First-principles data

rock-salt titanium mononitride, uniaxial [001] strain of +3% by GGA-PBE (remark: without LO-TO splitting) -> highest zone-center phonon frequency 514 cm⁻¹
lithium orthothiophosphate (I-42m), uniaxial [110] strain of +2% by RPBE+D3 (remark: doubtful) -> hole mass (harmonic mean over directions) 1.231 m_e
Bi2Te3 (R-3m) by PET-OMAD-S+D3(BJ) (machine-learned potential) -> volume 31.5 Å³ per atom [experiment: volume = 33.95 Å³/atom (diffraction)]
O6 Sc2 Ti1 Y1 (R32) by SevenNet-l3i5+D3(BJ) (machine-learned potential) -> lowest optical phonon at the zone centre (negative if imaginary) -220.5 cm⁻¹
ordered W0.5Mo0.5N (P-3m1), under biaxial strain of +2% in the (0001) plane by revTPSS -> density of states within about 0.2 eV of the Fermi level 0.457 states/eV per atom, mean Fermi velocity 6.974 10⁵ m/s
Al1 Cd1 Cl1 S2 (P2/m), under 4.5 GPa by LDA -> mean electron effective mass 0.27 electron masses
rock-salt yttrium monoselenide, under biaxial strain of -2% in the (001) plane by r²SCAN+rVV10 -> volume 22.8 Å³ per atom [experiment: unstrained YSe (Fm-3m): volume = 23.19 Å³/atom (diffraction)]
4H-elemental silicon, under biaxial strain of +3% in the (11-20) plane by GFN1-xTB (tight binding) -> mean electron effective mass 0.39 electron masses [experiment: unstrained Si (phase not stated): electron mass = 0.19 m_e (lowest value of the anisotropic mass)]
GaAl3N4 (P3m1) by GGA-PBEsol -> hole mass (harmonic mean over directions) 0.710 m_e
TiPtSi2 (Pmn21), +0.75% biaxial strain in the (001) plane by optB88-vdW -> density of states within about 0.2 eV of the Fermi level 0.434 states/eV per atom
Co1 Ru3 (Imm2) by GGA-PBEsol -> density of states within about 0.2 eV of the Fermi level 1.032 states/eV per atom, mean Fermi velocity 3.971 10⁵ m/s, spin polarisation near the Fermi level 4.74 %, largest spin moment on one atom 0.701 μB
ordered GaSe0.5S0.5 (R3m) by PET-OMat-S+D3(BJ) (machine-learned potential) -> volume 23.0 Å³ per atom
S1 Se3 V1 W1 (P3m1) by LDA -> net magnetic moment 0.00 μB per atom
Ba2ZrPbO6 (Fm-3m) by GGA-PBEsol -> lowest optical phonon at the zone centre (negative if imaginary) -104.1 cm⁻¹
Ba3 Mo1 O9 V2 (P1) by PBE+U -> volume 13.8 Å³ per atom
3R beta-diindium triselenide, keeping the Sb2Se3 lattice by PBE+D3(BJ) -> elastic constant C44 10.12 GPa
Ca1 Co2 O4 (Cmcm), under biaxial strain of -0.75% in the (001) plane by MACE-MPA-0 (machine-learned potential) -> energy relative to the unstrained cell 0.618 meV/atom, mean in-plane stress, positive in tension -1.245 GPa
B4 P3 Sb1 (P-43m), under biaxial strain of +3% in the (110) plane by PET-OMat-S (machine-learned potential) -> volume 13.9 Å³ per atom
lithium aluminum disulfide (P3m1), under biaxial strain of +1.5% in the (0001) plane by GW (G0W0 from PBE) -> calculated smallest direct gap 3.168 eV
carborundum (P63/mmc) by GFN1-xTB (tight binding) -> volume 9.6 Å³ per atom [experiment: SiC (R3m): volume = 10.35 Å³/atom (diffraction)]
ordered AlP0.5Sb0.5 (R3m), [1-100]–[11-20] shear strain: +3.6% by GW (G0W0 from PBE) -> calculated smallest direct gap 0.918 eV
Mo1 Ru1 (P-6m2), under biaxial strain of -0.8% in the (0001) plane by PET-MAD-S 1.6 (machine-learned potential) (remark: without LO-TO splitting) -> highest zone-center phonon frequency 148 cm⁻¹
MnAuAl4 (I422), +1.5% uniaxial strain along [001], other dimensions held by MACE-MPA-0 (machine-learned potential) -> energy relative to the unstrained cell 1.966 meV/atom, uniaxial stress, positive in tension 2.533 GPa
Cd1 Mg2 O4 Sn1 (I4mm) by mBJ -> calculated smallest direct gap 2.936 eV
Al3 As1 B2 N6 (P3m1), under 3 GPa by LDA (remark: doubtful) -> density of states within about 0.4 eV of the Fermi level 0.222 states/eV per atom
Cu2 O24 P6 Te1 Ti3 (R3), +3% biaxial strain in (0001), no Poisson relaxation by GGA-PBEsol -> calculated band gap 0.84 eV
Ni3 Pt1 (Pm-3m), keeping the Ni3Fe lattice by r²SCAN (remark: doubtful) -> mean Fermi velocity 3.147 10⁵ m/s
C1 Na2 S1 V1 (P-6m2) by RPBE (remark: doubtful: it includes the strain energy of another functional's geometry) -> formation energy 0.06 eV per atom
Bi1 Mn2 O6 Sc1 (R3), under biaxial strain of -2.4% in the (0001) plane by r²SCAN -> largest spin moment on one atom 4.133 μB
cobalt metal (Fm-3m), uniaxial [111] strain of +1.5% by MEAM (force field) -> energy relative to the unstrained cell 2.110 meV/atom, uniaxial stress, positive in tension 4.061 GPa
C4 Hf1 Ta3 (Pm-3m), under 7.5 GPa by vdW-DF-cx (remark: without LO-TO splitting) -> highest zone-center phonon frequency 678 cm⁻¹
C1 Cr1 In1 N1 (P4/mmm) by GGA-PBE -> formation energy 0.77 eV per atom